Computed values

We ran r2SCAN+rVV10 on trigonal Zr2HfCN2 (space group P3m1) and found that its density of states within about 0.4 eV of the Fermi level is 0.272 states/eV per atom.
We ran PBE on V substituting for Ti in Hf3TiN4 (space group Pm-3m) (1 in 4) and found that its lattice constant a is 4.485 Å, its mean distance from the doped site to its 6 nearest neighbours is 2.241 Å and its change in volume per atom is -0.049 %.
We ran MACE-MPA-0+D3(BJ) (machine-learned potential) on an ultrathin sheet of boehmite (HAlO2) (space group Cmc21) (1 ML) and found that its cleavage energy is 1.07 J/m2.
When a (001)-cut slab of tantalum disilicide (roughly 8 angstroms thick) is calculated with r2SCAN+D3(BJ), the work function is 4.15 eV.
We ran PBEsol on cubic aluminum (space group Fm-3m) and found that its volume is 16.2 Å³/atom. Experiment gives it a volume of 16.41 Å³/atom (diffraction).
When a (110)-oriented surface of orthorhombic Ni2CoFe (space group Pmm2) (film thickness 6.1 Å) is calculated with PET-OMat-S (machine-learned potential), the surface energy is 2.07 J/m2.
We ran MACE-MPA-0+D3(BJ) (machine-learned potential) on a sheet of MgSn3O4 (space group Pmm2) (1 layer) and found that its energy of formation is -1.58 eV/atom.
When a (100)-oriented surface of pyrite-type palladium diselenide (film thickness 12.4 Å) is calculated with PBEsol, the calculated band gap is 0.00 eV. In experiments on PdSe2 (orthorhombic, Pbca), the band gap is 0.4 eV (polycrystal, thermal gap, p-type).
We ran MACE-MPA-0 (machine-learned potential) on an ultrathin sheet of MoTaS4 (remark: doubtful: the cell and its end members may not have kept one structure) and found that its energy of mixing from MoS2 and TaS2 as such sheets is 7.429 meV/atom.
We ran HSE06@PBE on a (100)-oriented surface of tetragonal Al2GaNP2 (space group I-4m2) (film thickness 7.3 Å) and found that its electron affinity is 3.84 eV.
When monoclinic titanium trialuminide (space group C2/m) is calculated with LDA, the density of states within about 0.4 eV of the Fermi level is 0.594 states/eV per atom.
When Sn2GeSi3N8 (space group Pm) is calculated with PBE, the mean distance from Sn to its 4 nearest neighbours is 2.016 Å.
We ran HSEsol on a (101)-cut slab of InRbTe2 (roughly 8 angstroms thick) and found that its electron affinity is 3.08 eV.
We ran MACE-MPA-0 (machine-learned potential) on the (11-20) surface of InGa2AsSb2 (space group P3m1) (6.6 Å film) and found that its surface energy is 0.38 J/m2.
We ran PBEsol on the Se_{S} defect in a sheet of tungsten disulphide (sublattice concentration 1/24) (remark: doubtful) and found that its electron affinity is 3.86 eV.
We ran HSE06 on trigonal ordered Ge0.4Si0.6C (space group P3m1) and found that its calculated widest gap near the Fermi level is 2.693 eV and its calculated gap between filled and empty levels is 2.693 eV.
When Rb2NaCoF6 (space group Fm-3m) is calculated with revPBE, the calculated band gap is 0.00 eV.
When a (11-20)-oriented surface of rhombohedral Cd2AsI (space group R3m) (film thickness 6.7 Å) is calculated with PBEsol, the surface energy is 0.23 J/m2.
When a (110)-oriented surface of zinc-blende indium(III) phosphide (space group F-43m) (film thickness 10.5 Å) is calculated with SevenNet-l3i5 (machine-learned potential), the surface energy is 0.57 J/m2. As measured, it has a surface energy of 0.86 J/m² ((110) face, fracture surface energy).
We ran LDA on the (110) surface of Co2Cu2Al (space group Imm2) (8.3 Å film) (remark: doubtful: it includes the strain energy of another functional's geometry) and found that its surface energy is 2.22 J/m2.
We ran r2SCAN+rVV10 on monoclinic ordered Sn0.5Si4.5C (space group Cm) and found that its density of states within about 0.4 eV of the Fermi level is 0.234 states/eV per atom.
When an ultrathin sheet of monoclinic In3Se2S (space group Cm) (2 layers thick) is calculated with PBE+D3(BJ), the hole mass (harmonic mean over directions) is 6.494 m_e.
We ran PBEsol+D3(BJ) on the N_{O} defect in rock-salt magnesia (sublattice concentration 1/16) and found that its net spin moment of the cell is 1 μB and its largest spin moment on one atom is 0.563 μB.
When an ultrathin sheet of PbSn3S2Se2 is calculated with r2SCAN, the calculated band gap is 1.39 eV.
When the (110) surface of zinc-blende InSb (space group F-43m) (13.8 Å film) is calculated with r2SCAN, the calculated band gap is 0.86 eV. In the lab, bulk InSb (zincblende, F-43m) shows a band gap of 0.17 eV (300 K).
We ran PBEsol on a (001)-oriented surface of orthorhombic V2Ta3C5 (space group Immm) (film thickness 7.7 Å) and found that its density of states within about 0.2 eV of the Fermi level is 0.526 states/eV per atom.
We ran PBE on a (11-20)-oriented surface of wurtzite aluminum arsenide (space group P63mc) (film thickness 8.0 Å) and found that its ionization energy is 5.43 eV. In experiments on AlAs (F-43m), the ionisation energy is 6 eV.
When an ultrathin sheet of monoclinic ordered Mg0.5Cd0.5ClBr (space group Cm) (3 layers thick) is calculated with HSE06, the calculated band gap is 4.72 eV.
When monoclinic ordered Cd2P3I0.5Cl0.5 (space group C2) is calculated with PET-OMAD-S (machine-learned potential), the bulk modulus is 47 GPa.
We ran LDA on β-zirconium nitride iodide and found that its calculated band gap is 0.60 eV.
When a (0001)-oriented surface of hcp copper (space group P63/mmc) (film thickness 19.1 Å) is calculated with revPBE, the density of states within about 0.2 eV of the Fermi level is 0.340 states/eV per atom.
We ran r2SCAN0 on monoclinic AlScSi2O7 (space group C2) and found that its calculated band gap is 7.77 eV.